Computed values

cubic MnCd (Pm-3m) by PBE -> calculated energy band gap 0.00 eV
monoclinic InGa2Al2P5 (Cm), on the lattice of InGa2Al2As5 by r2SCAN -> calculated energy band gap 1.62 eV
monoclinic HfNb2MoN4 (Cm) by PET-MAD-S 1.6 (machine-learned potential) -> volume per atom 10.7 Å³ per atom
PtNiSi2 (Pmn21), at 9 GPa by PBEsol -> DOS within ~0.2 eV of EF 0.261 states/eV per atom
GaB5N3Sb3 (P3m1), at 4.5 GPa by LDA -> DOS within ~0.4 eV of EF 0.223 states/eV per atom
Mo3ReS4Se4 (P3m1) by PBE+D3(BJ) -> DOS within ~0.4 eV of EF 0.266 states/eV per atom
rhombohedral Ru2Nb3N5 (R-3m), at 12 GPa by PBE -> a-axis length 3.182 Å, unit-cell edge length c 34.24 Å, theoretical density 9.139 g cm⁻³, average distance from each atom to its closest neighbor 2.133 Å, shortest N–X distance (X in the first shell) 2.078 Å, longest N bond length in the first coordination shell 2.227 Å
Pb2ZrTiO6 (R3m), +1.6% biaxial strain in the (0001) plane by LDA -> harmonic mean of the directional hole effective masses 0.595 m_e, total energy per atom referenced to zero strain 6.282 meV per atom, average in-plane stress (tensile positive) 4.781 GPa
trigonal GaAl5N5P (P3m1) by PET-OMAD-S (machine-learned potential) -> VRH shear modulus G 84.78 GPa, modulus of elasticity (Hill average) 216.6 GPa, elastic stiffness constant C11 274.3 GPa, elastic stiffness constant C12 111.7 GPa, elastic stiffness constant C13 98.34 GPa, elastic stiffness constant C33 295.5 GPa
CaCu5-type GdCo5 by PBEsol -> theoretical density 9.482 g cm⁻³, average distance from each atom to its closest neighbor 2.466 Å, a-axis length 4.836 Å, unit-cell edge length c 3.908 Å, average Gd-site bond length (18 nearest neighbors) 3.003 Å; vs experiment: density 8.828 g/cm³ (CaCu5 type, X-ray density), a = 4.97, c = 3.97 Å (hexagonal)
InSe, sheet, +2.4% uniaxial strain in its plane, at right angles to a shortest lattice vector by PBE -> total energy per atom referenced to zero strain 2.534 meV per atom, uniaxial stress as force per unit width (positive for tension) 1.099 N/m
cubic CoH (Fm-3m) by MACE-MPA-0 (machine-learned potential) -> volume per atom 6.3 Å³ per atom
hexagonal HfTaFe4 (P63mc), -1.5% biaxial strain in the (0001) plane by PBE -> a-axis length 4.790 Å, unit-cell edge length c 8.017 Å, theoretical density 12.15 g cm⁻³, average distance from each atom to its closest neighbor 2.533 Å, shortest Hf–X distance (X in the first shell) 2.811 Å, longest Hf bond length in the first coordination shell 2.973 Å
BaTiO3 (Amm2) by CHGNet 0.3.0 (machine-learned potential) -> volume per atom 13.6 Å³ per atom; vs experiment: volume 12.85 Å³/atom (diffraction)
CuAg7O4 (R-3m) by PBEsol -> volume per atom 16.6 Å³ per atom
FeAl2O4 spinel, +2.25% biaxial strain in the (001) plane by PBEsol -> calculated energy band gap 0.00 eV